First-principles data

## Pd7RhS8 [Pm]
r2SCAN meta-GGA results
calculated band gap: 0.20 eV

## Tm2O2Te [I4/mmm], interstitial H
r2SCAN, against HSE06's band edges results
remark: 4f levels left out
defect's donor level, below the conduction-band bottom: 1.07 eV
defect's acceptor level, above the valence-band top: 0.31 eV
defect's deepest level, from the nearer band edge: 0.31 eV

## La47MgNi15N [No. 8]
r2SCAN meta-GGA results
formation energy: -0.19 eV/atom

## Hf12GaC9Bi6 [P-31m]
r2SCAN meta-GGA results
share of the equilibrium shape on its main form of face: 87 %
flatness of the equilibrium shape: 13.36
elongation of the equilibrium shape: 1

## Pd2AuAl [No. 129]
r2SCAN meta-GGA results
bulk modulus: 165 GPa

## CaCu3Al2 [No. 191]
r2SCAN meta-GGA results
bulk modulus: 94 GPa

## Nb2VS4 [No. 58]
r2SCAN meta-GGA results
formation energy: -1.36 eV/atom

## V9Te8 [No. 6]
r2SCAN meta-GGA results
shear modulus: 30 GPa
Young's modulus: 75 GPa

## Zr2S [Pnma], (001) surface
r2SCAN+rVV10 results
surface energy: 1.75 J/m2

## Mg13Al2O16 [No. 12]
r2SCAN meta-GGA results
calculated band gap: 4.88 eV

## SrIr2P2 [No. 62]
r2SCAN+rVV10 results
volume: 16.8 Å³/atom

## GaGeSe [R-3m]
r2SCAN+rVV10 results
formation energy: -0.44 eV/atom

## TlBaCaY(C2O4)4·8H2O [No. 82]
r2SCAN+rVV10 results
bulk modulus: 32 GPa

## Tb4Zr2N5 [P3m1], (01-14) surface
r2SCAN meta-GGA results
surface energy: 1.19 J/m2

## half-Heusler TaIrSn
r2SCAN meta-GGA results
volume: 19.8 Å³/atom

## Ta3RuSn2C [No. 227]
DFT (PBEsol) results
volume: 15.7 Å³/atom

## Be2SiS2Br4 [No. 43]
HSE06 hybrid DFT results
calculated least direct gap: 4.83 eV

## K3In2AlTe6 [No. 140]
HSE06 hybrid DFT results
calculated least direct gap: 2.12 eV
calculated band gap with spin-orbit coupling: 1.73 eV

## UNTe [P4/nmm]
r2SCAN meta-GGA results
density: 8.92 g/cm³
cohesive energy: 5.50 eV/atom
observed: UNTe (PbFCl type, P4/nmm): density = 10.24 g/cm³ (measured directly, not X-ray density, direct density measurement)

## SrY2Te4(211) surface [No. 122]
r2SCAN+rVV10 results
remark: perhaps lowered by a distortion
surface energy: 0.57 J/m2

## Na2Ba3Ca5B6N12 [No. 10]
r2SCAN meta-GGA results
magnetic moment: 0.00 μB/atom

## SrCdS2 [No. 166]
r2SCAN+rVV10 results
formation energy: -1.58 eV/atom

## MnCu3Sb2 [No. 99]
r2SCAN meta-GGA results
remark: the magnetic order is undecided
largest atomic moment: 4.06 μB
magnetisation: 0.47 T
size of the spin polarisation at Fermi level: 5 %
lead of parallel spins over the best other order: 1 meV per magnetic atom

## Rb2Ca3Si4Te4O24 [No. 148]
HSE06 hybrid DFT results
calculated band gap: 5.38 eV

## Cs2MgHg2S4 [No. 72]
r2SCAN+rVV10 results
shear modulus: 14 GPa
Young's modulus: 36 GPa

## TaNi2Ir(112) surface [No. 139], NM calculation
r2SCAN meta-GGA results
surface energy: 2.40 J/m2

## NdPa2O6 [No. 164], neutral O vacancy defect
r2SCAN meta-GGA results
remark: 4f moments left out
change of the net moment by a vacancy: 0.24 μB

## Ru5Si [No. 189], compare: mixture
DFT-LDA results
volume in LDA: 12.94 Å³ per atom
formation energy in LDA: -0.040 eV per atom

## TlMg3In5Te12 [I-4]
r2SCAN+rVV10 results
density: 5.34 g/cm³
energy above competing phases: 32 meV/atom
cohesive energy: 3.00 eV/atom

## BaCdTiTe4 [Ama2], Ta on Ti's site
the study of a defect in HSE06 (with r2SCAN+rVV10's lattice and size correction) results
Ta's donor level below the conduction-band bottom, by HSE06: 0.76 eV
defect's deepest level by HSE06, from the nearer band edge: 0.76 eV

## La2PtSb2 [I-42d], (101) surface
r2SCAN+rVV10 results
surface energy: 1.00 J/m2

## beta-GeSe2 [P21/c]
HSE06+D3 results
formation energy: -0.28 eV/atom
observed: formation enthalpy = -102 kJ/mol (by combustion calorimetry in fluorine)